Crystal; Space group; System; Method; Remark; Result; lab value
Fe4MnNb; P-6m2, no. 187; (0001) plane strained biaxially by +3%, remaining dimensions unchanged; DFT-PBE; -; "density of states within about 0.4 eV of the Fermi level 0.941 states/eV per atom; spin polarisation near the Fermi level 1.58 %; largest spin moment on one atom 3.406 μB; energy relative to the unstrained cell 23.68 meV/atom; mean in-plane stress, positive in tension 9.813 GPa"; -
Mo3ReS8; Imm2, no. 44; +1.5% equibiaxial strain in (010); GFN1-xTB (tight binding); doubtful: it relaxed to a cell whose proportions differ from the given one's by over 8%; "density of states within about 0.4 eV of the Fermi level 0.231 states/eV per atom; energy relative to the unstrained cell 4.339 meV/atom; mean in-plane stress, positive in tension 2.590 GPa"; -
AuCu6InS4; R-3, no. 148; -; DFT-PBEsol; doubtful; density of states within about 0.4 eV of the Fermi level 0.220 states/eV per atom; -
C2SiW; Pm, no. 6; under uniaxial strain of +1.5% in the [010] direction, other dimensions fixed; DFT-PBE; -; "density of states within about 0.4 eV of the Fermi level 0.359 states/eV per atom; energy relative to the unstrained cell 2.808 meV/atom; uniaxial stress, positive in tension 5.223 GPa"; -
B6Mo5; Cmmm, no. 65; +3% equibiaxial strain in (001); LDA (VWN); doubtful: the average over energy may be far from the value at the Fermi level itself, and can even change the other way; density of states within about 0.4 eV of the Fermi level 0.415 states/eV per atom; -
C14 Fe2Hf; P63/mmc, no. 194; under 10 GPa; DFT-PBE; -; "density of states within about 0.4 eV of the Fermi level 0.952 states/eV per atom; spin polarisation near the Fermi level -8.49 %; largest spin moment on one atom 1.617 μB"; -
Hf5N6Zr; P-6m2, no. 187; -3% equibiaxial strain in (0001); LAK; -; density of states within about 0.4 eV of the Fermi level 0.258 states/eV per atom; -
Cr2HgS4; Fd-3m, no. 227; -; LDA (VWN); -; "density of states within about 0.4 eV of the Fermi level 0.274 states/eV per atom; spin polarisation near the Fermi level 86.45 %; largest spin moment on one atom 2.792 μB"; ordered moment = 2.7 μB (for Cr, give or take 0.1, at 1.5 K, by neutron diffraction, on a powder)